Simulation summary

compound	space group	system	theory	remark	result	experiment
Ag2Cu3NiSi2	R3m	at 3 GPa	r2SCAN	-	mean atomic volume 12.8 A^3/atom	-
HfZr5N6	C2/m	-	PBE	-	smallest first-neighbour distance of nitrogen 2.263 angstrom; longest N bond length in the first coordination shell 2.312 angstrom	-
S2TlY	R-3m	on the lattice of TlBiS2	RPBE	-	harmonic mean of the directional hole effective masses 0.408 m0	-
ordered Fe2As0.5P0.5	P4mm	-	revPBE	-	DOS within ~0.4 eV of EF 0.962 states/eV per atom; maximum site-projected spin moment 1.965 μB	-
strontium titanate	Amm2	on the lattice of BaTiO3	PBE0	-	theoretical direct band gap 5.148 eV	unstrained SrTiO3 (Pm-3m): smallest direct gap = 3.74 eV (photoelectrolysis quantum efficiency)
Ca4Bi2O	I4/mmm	-	PBEsol	-	bulk modulus K 49 GPa	-
3R-tungsten disulfide	-	-	LDA	-	mean atomic volume 17.0 A^3/atom	volume = 17.74 Å³/atom (diffraction)
Pd2Au2In3Sn	Amm2	+2.4% uniaxial strain along [001], other dimensions held	LDA	-	theoretical energy gap 0.00 eV	-
Se4TaTe4W3	P3m1	-	r2SCAN	-	DOS within ~0.4 eV of EF 0.203 states/eV per atom	-
H-lanthanum borate	P21/m	-2% uniaxial strain along [001]	PBE	-	longest O bond length in the first coordination shell 1.384 angstrom; average transverse strain 0.455 %	-
BaO6Sc2Zr	P4/mmm	-	PBEsol	without LO-TO splitting	highest-frequency Γ mode without LO–TO splitting 824 1/cm	-
SSeW	P-6m2	P-6m2 order with 35% unlike pairs	GFN1-xTB (tight binding)	-	energy relative to the P3m1 ordering -0.602 meV per atom	-
δ-molybdenum mononitride	P63mc	-4.5% uniaxial strain along [0001], other dimensions held	PBEsol	-	theoretical energy gap 0.00 eV	unstrained MoN (P63mc): band gap = 0 eV (a metal, no gap)
PtNi3Si4	Pm	-2.4% biaxial strain in the (001) plane	PBEsol	-	longest Ni bond length in the first coordination shell 2.857 angstrom; (001) out-of-plane strain 2.637 %	-
Sb2Se3	-	sheet, +2% biaxial strain in its plane	SevenNet-0 (machine-learned potential)	-	ΔE vs. the undeformed cell 2.509 meV per atom; mean in-plane stress (σxx + σyy)/2 (negative in compression) 0.424 N/m	-
ZrCoP	F-43m	-	PET-OMat-S (machine-learned potential)	-	mean atomic volume 15.4 A^3/atom	-
ordered PbS0.8Se0.2	C2/m	-	r2SCAN	-	unit-cell parameter a 14.10 angstrom; b-axis length 4.253 angstrom; c 10.42 angstrom; D_calc 7.587 g cm⁻³; mean distance to the closest neighbouring atom 2.987 angstrom; β (conventional cell) 119.5 degrees	-
Rb5AuSe3	P-62m	-	PBE	without LO-TO splitting	highest-frequency Γ mode without LO–TO splitting 146 1/cm	-
ordered LiTa0.5Nb0.5O3	R-3	-	WC	-	mean atomic volume 10.7 A^3/atom	-
Ga2Ru2Th	I4/mmm	-	r2SCAN	-	ΔEf -0.57 eV atom⁻¹	-
TiSSe	-	sheet, on the lattice of SnSSe	PBE	-	conduction band minimum below the vacuum level 5.33 eV	-
Mo2S8TiW	Pm	-	rev-vdW-DF2	-	mean atomic volume 18.3 A^3/atom	-
LiMg2	P-62m	-	PET-OMat-S (machine-learned potential)	-	modulus of rigidity (Hill average) 14.12 GPa; polycrystalline Young's modulus (Hill) 36.23 GPa; energy relative to the P-3m1 phase -16.51 meV per atom	-
ordered Sn0.5Si0.5C	P3m1	-	LDA	-	electron effective mass m* 0.33 m0	-
HfLaNaO6Sn	I-4	-	PBE0@PBE	-	theoretical direct band gap 6.974 eV	-
Hf2Ni3Si4	Cmce	+1% biaxial strain in the (001) plane	PBEsol	-	DOS within ~0.4 eV of EF 0.400 states/eV per atom; ΔE vs. the undeformed cell 2.856 meV per atom; mean biaxial stress (tension positive) 3.377 GPa	-
ordered Si0.125Ge0.875	P3m1	-	PET-MAD-S 1.6 (machine-learned potential)	-	mean atomic volume 22.6 A^3/atom	-
CoNiCu2	P3m1	-3% biaxial strain in the (0001) plane	PET-OMat-S (machine-learned potential)	-	mean atomic volume 10.8 A^3/atom	-
CrAuO2	R-3m	at 10 GPa	PBEsol	-	mean atomic volume 11.2 A^3/atom	-
ILaS4Ti2	P4/mmm	-	PBE	-	mean atomic volume 26.8 A^3/atom	-
CoFe6	C2/m	-	PBE	-	unit-cell parameter a 16.33 angstrom; b-axis length 4.019 angstrom; c 2.465 angstrom; D_calc 8.126 g cm⁻³; mean distance to the closest neighbouring atom 2.454 angstrom; β (conventional cell) 95.74 degrees	-
cubic LaAlO3	Pm-3m	-2% biaxial strain in the (111) plane	PBEsol	-	ΔE vs. the undeformed cell 13.34 meV per atom; mean biaxial stress (tension positive) -10.29 GPa	-